Calculated properties

Within DFT (PBE), O substituting for N (next to 2 Al, 1 In and 3 Sc) in Sc4AlInN6 (C2/m) (8.33% O) is found to have a computed widest gap near the Fermi level of 1.041 eV and a computed gap between filled and empty levels of 0.000 eV.
Within hybrid DFT (HSE06), CdCr2S4 (I41/amd) is found to have a computed widest gap near the Fermi level of 1.962 eV, a computed gap between filled and empty levels of 1.962 eV and a largest spin moment on one atom of 3.135 μB. In the lab, CdCr2S4 (normal cubic spinel, Fd-3m) shows an ordered moment of 3 μB (single crystal, for Cr, 2 K, SQUID magnetometry). In the lab, CdCr2S4 (spinel, Fd-3m) shows an optical gap of 1.6 eV (300 K, approximate).
Within PBE+D3(BJ), a Na substitutional on Cs in ordered Cs0.25Rb0.75H (Pm-3m, no. 221) (1 of 4 replaced) is found to have a computed widest gap near the Fermi level of 2.614 eV and a computed gap between filled and empty levels of 2.614 eV.
Within mBJ, Ga substituting for Cd in wurtzite CdS (P63mc) (1 in 18) is found to have a computed widest gap near the Fermi level of 2.479 eV and a computed gap between filled and empty levels of 0.000 eV. As measured, undoped CdS (P63mc) has a band gap of 2.4 eV (bulk).
PtNa2O3 (Fddd, no. 70) was studied in DFT (PBE), where its computed widest gap near the Fermi level equals 1.453 eV and its computed gap between filled and empty levels equals 1.453 eV.
A Mo substitutional on Ta in 6H-Ta2Ba4O9 (P63/m, no. 176) (1 of 4 replaced) was studied in DFT (PBE), where its computed widest gap near the Fermi level equals 2.821 eV and its computed gap between filled and empty levels equals 0.212 eV.
Within DFT (PBEsol), ZrHfSi2O8 (I-4m2, no. 119) is found to have a computed widest gap near the Fermi level of 4.704 eV and a computed gap between filled and empty levels of 4.704 eV.
Al5GaIn2N8 (P3m1, no. 156) was studied in HSE06@PBE, where its computed widest gap near the Fermi level equals 2.009 eV and its computed gap between filled and empty levels equals 2.009 eV.